Computed values

| Compound | Space group | Method | Volume [Å³ per atom] | lab value |
|---|---|---|---|---|
| copper aluminium ditelluride | I-42d | BLYP | 29.8 | - |
| Pd2ZrGa | Fm-3m | rVV10 | 17.2 | - |
| InPS4 | I-4 | vdW-DF2 | 26.9 | volume = 23.87 Å³/atom (diffraction) |
| skutterudite CeRu₄Sb₁₂ | - | optB86b-vdW | 23.8 | - |
| cubic Laves phase CaAl₂ | - | r2SCAN+rVV10 | 21.1 | volume = 21.49 Å³/atom (diffraction) |
| disilver chromate | Pnma | r²SCAN | 13.7 | volume = 13.99 Å³/atom (diffraction) |
| olivine-type Mg₂GeSe₄ | - | BLYP | 26.0 | - |
| cadmium thiochromite thiospinel | - | optB86b-vdW | 19.2 | volume = 19.05 Å³/atom (diffraction) |
| zinc(II) bromide | I4₁/acd | MACE-MPA-0 (a learned potential that was trained on PBE), at its own relaxed structure and not DFT's | 36.2 | volume = 29.42 Å³/atom (diffraction) |
| CaC2-type barium dicarbide | - | revPBE+D3 | 23.0 | - |
| HgCdSBr | Cmmm | r2SCAN+D3 | 26.9 | - |
| LiZnPO4 | Cc | revPBE | 13.0 | volume = 12.02 Å³/atom (diffraction) |